{"compound": "beta1-Ni3Si", "method": "DFT-r2SCAN", "volume [A^3/atom]": 10.4}
{"compound": "BF2", "space_group": "No. 14", "method": "r²SCAN+D3(BJ)", "remark": "doubtful: two programs disagree under rVV10", "volume [A^3/atom]": 12.9, "observed": "volume 14.07 Å³/atom (diffraction)"}
{"compound": "Na2AsPS4", "space_group": "No. 1", "system": "uniaxial strain ε = -1% along [001]", "method": "DFT (LDA)", "volume [A^3/atom]": 21.0}
{"compound": "La2RhPd", "space_group": "No. 38", "method": "DFT-r2SCAN", "resistivity ρ at 300 K [uOhm cm]": 31.4}
{"compound": "InAlAsSb", "space_group": "No. 17", "method": "DFT-PBEsol", "minimum optical phonon frequency ω_min at the Γ point (imaginary modes negative) [cm^-1]": 39.86}
{"compound": "InAl6N7", "space_group": "No. 160", "system": "+1% [0001] uniaxial strain, lateral dimensions fixed", "method": "DFT-PBEsol", "remark": "doubtful", "εs": 9.4}
{"compound": "La2Y2Ge2O", "space_group": "No. 139", "method": "SevenNet-l3i5 (machine-learned potential)", "volume [A^3/atom]": 24.5}
{"compound": "Ti2NbSn", "space_group": "No. 123", "method": "r²SCAN+D3(BJ)-ATM", "formation energy from the elements [eV atom⁻¹]": -0.33}
{"compound": "ScBa2TaO6", "space_group": "No. 38", "method": "TASK", "calculated lowest direct band-gap energy E_dir [eV]": 2.552, "observed": "ScBa2TaO6 (Fm-3m): band gap 4.66 eV (powder, diffuse reflectance)"}
{"compound": "SrPtZnSi2", "space_group": "No. 22", "method": "vdW-DF", "volume [A^3/atom]": 19.7}
{"compound": "WMoSi2C4", "space_group": "No. 156", "method": "DFT-PBEsol", "remark": "without LO-TO splitting", "highest Γ-point phonon frequency [cm^-1]": 817}
{"compound": "ZrSnS3Te", "space_group": "No. 156", "method": "r²SCAN+rVV10", "volume [A^3/atom]": 25.1}
{"compound": "NaCrTiS4", "space_group": "No. 8", "system": "under 2.5 GPa pressure", "method": "PBEsol+DMFT", "long-time d-shell moment in the paramagnet (maximum over sites) [Bohr magnetons]": 3.017, "largest instantaneous d-shell magnetic moment [Bohr magnetons]": 3.256}
{"compound": "CdZn4O5", "space_group": "I4/mmm", "method": "MACE-MPA-0 (machine-learned potential)", "minimum optical phonon frequency ω_min at the Γ point (imaginary modes negative) [cm^-1]": 68.04}
{"compound": "Ta2WO8", "space_group": "No. 8", "system": "biaxial ε∥ = +2.25%, (001) plane", "method": "SevenNet-0 (machine-learned potential)", "volume [A^3/atom]": 14.8}
{"compound": "Li2SrSnTe3Se", "space_group": "Cm", "method": "r²SCAN+D3(BJ)-ATM", "calculated band gap Eg [eV]": 1.05}
{"compound": "YPt5", "space_group": "F-43m", "method": "DFT-r2SCAN", "crystal density [g/cm3]": 16.95, "mean nearest-neighbour distance [angstrom]": 2.784, "a-axis lattice constant [angstrom]": 7.472, "average distance from the Pt site to its first coordination shell [angstrom]": 2.837}
{"compound": "BaWS4", "space_group": "No. 88", "method": "B3LYP", "calculated lowest direct band-gap energy E_dir [eV]": 2.796}
{"compound": "HgPbS", "space_group": "No. 156", "method": "DFT-PBEsol", "remark": "doubtful: the gap is so narrow that the bands may be crossed or inverted", "calculated lowest direct band-gap energy E_dir [eV]": 0.861}
{"compound": "ordered Sn0.375Si0.375Ge0.25", "space_group": "No. 8", "method": "DFT-PBEsol", "formation energy from the elements [eV atom⁻¹]": 0.13}
{"compound": "Rb4I3BrF4", "space_group": "Amm2", "system": "+1.5% uniaxial strain along [001]", "method": "DFT-PBEsol", "volume [A^3/atom]": 29.0}
{"compound": "Hf2TiMnAl3", "space_group": "No. 183", "method": "mBEEF", "remark": "doubtful", "net spin moment [Bohr magnetons per atom]": 0.29}
{"compound": "K2Na2ZrSe4", "space_group": "C2/m", "method": "DFT-PBEsol", "formation energy from the elements [eV atom⁻¹]": -1.15}
{"compound": "VB2", "space_group": "No. 194", "method": "DFT-r2SCAN", "crystal density [g/cm3]": 4.851, "mean nearest-neighbour distance [angstrom]": 1.871, "a-axis lattice constant [angstrom]": 2.933, "c-axis length [angstrom]": 13.34, "average distance from the V site to its 10 nearest neighbors [angstrom]": 2.257, "observed": "VB2 (P6/mmm): density 5.05 g/cm³"}